Computed values

crystal; space group; case; theory; remark; result; measured
Ru5Cu3; Amm2, No. 38; -; r²SCAN; -; "density 11.17 g/cm³; mean distance to the nearest neighbour 2.520 Å; lattice constant a 4.271 Å; lattice constant b 5.269 Å; lattice constant c 9.196 Å; mean distance from the Cu site to its 12 nearest neighbours 2.632 Å"; -
NaInO2; R3m; -; MACE-MPA-0 (machine-learned potential); -; volume 13.2 Å³/atom; -
BaYCa2Pt; P4/mmm, No. 123; -; HSE; doubtful; density of states within about 0.2 eV of the Fermi level 0.682 states/eV per atom; -
Ba2LuAuO6; Fm-3m, No. 225; -; rSCAN; -; theoretical band gap 1.83 eV; -
CuAl; Cmme, No. 67; on the lattice of AgAl; HSE; -; theoretical band gap 0.00 eV; unstrained CuAl (body-centered orthorhombic): band gap = 0 eV (metallic, no gap)
TaMo3CN; Imm2; -; GGA-PBEsol; -; "lowest optical phonon at the zone centre (negative if imaginary) 135.1 cm⁻¹; electron-phonon coupling constant λ 0.437; electrons' mean free path at 300 K 5.634 nm"; -
NbAuLi; Cmme, No. 67; -; SG4; -; volume 16.5 Å³/atom; -
La3FeBi; R3m, No. 160; -; AM05; -; density of states within about 0.4 eV of the Fermi level 0.777 states/eV per atom; -
Y3Cu2Al; P4/mmm, No. 123; -; r²SCAN; -; "density of states within about 0.2 eV of the Fermi level 0.571 states/eV per atom; Drude plasma energy (mean over directions) 3.510 eV; Drude plasma energy (in the basal plane) 3.764 eV; Drude plasma energy (along c) 2.938 eV; resistivity times mean free path, ρλ (mean over directions) 17.64 10⁻¹⁶ Ω m²; resistivity times mean free path, ρλ (in the basal plane) 15.83 10⁻¹⁶ Ω m²"; -
Sc4N3; Pm-3m, No. 221; -; r²SCAN; -; resistivity at 300 K 44.6 μΩ cm; -
ilmenite-type nickel titanate; -; +4.5% uniaxial strain along [1-100]; HSE; "not the ground state; without LO-TO splitting"; highest zone-center phonon 710 cm-1; unstrained NiTiO3 (R-3): highest zone-centre phonon = 705 cm⁻¹ (powder, Raman spectroscopy)
Rb2Li2ZrTe4; C222; -; PET-OMAD-S (machine-learned potential); -; volume 34.6 Å³/atom; -
Al7As2Sb5; R3m; -; r²SCAN; -; "lattice constant a 4.269 Å; lattice constant c 73.27 Å; density 4.082 g/cm³; mean distance to the nearest neighbour 2.580 Å"; -
Bi3SbS3Te3; Pm, No. 6; -; ωB97X; -; theoretical smallest direct gap 4.732 eV; -
C49 hafnium disilicide; Cmcm, No. 63; +0.5% biaxial strain in the (010) plane; r²SCAN; -; "lattice constant a 3.674 Å; lattice constant b 14.53 Å; lattice constant c 3.660 Å; density 7.979 g/cm³; mean distance to the nearest neighbour 2.564 Å; shortest distance from Hf to its first shell of neighbours 2.701 Å"; "HfSi2 (Cmcm): a = 3.677, b = 14.55, c = 3.649 Å (X-ray diffraction, on the paper's own axes); unstrained HfSi2 (Cmcm): density = 7.98 g/cm³ (theoretical density)"
YGe2TaO8; I-4, No. 82; -; GGA-PBEsol; -; electron effective mass 1.18 m_e; -
MnTe (manganese telluride); Cmc2_1, No. 36; -; DD-RSH-CAM; -; largest spin moment on one atom 4.632 μB; MnTe (NiAs type, P63/mmc): ordered moment = 5 μB (for Mn)
CoCu8; I4/mmm, No. 139; -; LDA; -; magnetic moment 0.10 μB/atom; -
ordered Zn0.25Cd0.75S0.25Se0.5Te0.25; Cm, No. 8; +1% uniaxial strain along [010]; PET-OMat-S (machine-learned potential); without LO-TO splitting; highest zone-center phonon 249 cm-1; -
HP-Bi2O3; P31c; +1.6% biaxial strain in the (0001) plane, other dimensions held; GGA-PBEsol; without LO-TO splitting; highest zone-center phonon 536 cm-1; -
KMgBi; P4/nmm, No. 129; at 4 GPa; RS-DDH; -; theoretical smallest direct gap 1.569 eV; KMgBi (P4/nmm) at ambient pressure: band gap = 0.02 eV (single crystal, 5.2 K, scanning tunnelling spectroscopy)
Ge5Si; P3m1, No. 156; +0.8% uniaxial strain along [0001]; LDA; -; theoretical band gap 0.18 eV; -
Mg2GaBiO6; R3, No. 146; -3% biaxial strain in the (10-10) plane; GGA-PBEsol; -; "energy relative to the unstrained cell 17.70 meV/atom; mean in-plane stress, positive in tension -8.779 GPa"; -
orthorhombic germanium monosulfide; Pnma, No. 62; -; r2SCAN-L; doubtful: it includes the strain energy of another functional's geometry; formation energy -0.30 eV/atom; formation enthalpy = -69 kJ/mol, or -0.358 eV/atom (298 K)
ordered In0.75Al0.25P0.75Sb0.25; Cm, No. 8; -; r²SCAN; -; hole mass (harmonic mean over directions) 0.170 m_e; -
YRu2Sb2; I4/mmm, No. 139; -; r²SCAN; -; "density of states within about 0.2 eV of the Fermi level 0.412 states/eV per atom; Drude plasma energy (mean over directions) 3.774 eV; Drude plasma energy (in the basal plane) 3.047 eV; Drude plasma energy (along c) 4.916 eV; resistivity times mean free path, ρλ (mean over directions) 19.57 10⁻¹⁶ Ω m²; resistivity times mean free path, ρλ (in the basal plane) 26.47 10⁻¹⁶ Ω m²"; -
FrBe2BO3F2; R32; +2% biaxial strain in the (0001) plane, other dimensions held; HSE; -; theoretical smallest direct gap 7.226 eV; -
LaV2Si2C; P4/mmm, No. 123; -; GGA-PBEsol; -; formation energy -0.67 eV/atom; -
PbZnSnTe3; Imm2, No. 44; on the lattice of PbCdSnTe3; GGA-PBEsol; -; lowest optical phonon at the zone centre (negative if imaginary) -87.40 cm⁻¹; -
Zn6SSe4Te; P3m1, No. 156; -; GGA-PBEsol; -; elastic Debye temperature 269.5 K; -
NbOsAs; F-43m, No. 216; -; mTASK; -; hole mass (harmonic mean over directions) 0.466 m_e; -
Ba4MgSe5; R-3m, No. 166; -; GGA-PBEsol; -; volume 31.8 Å³/atom; -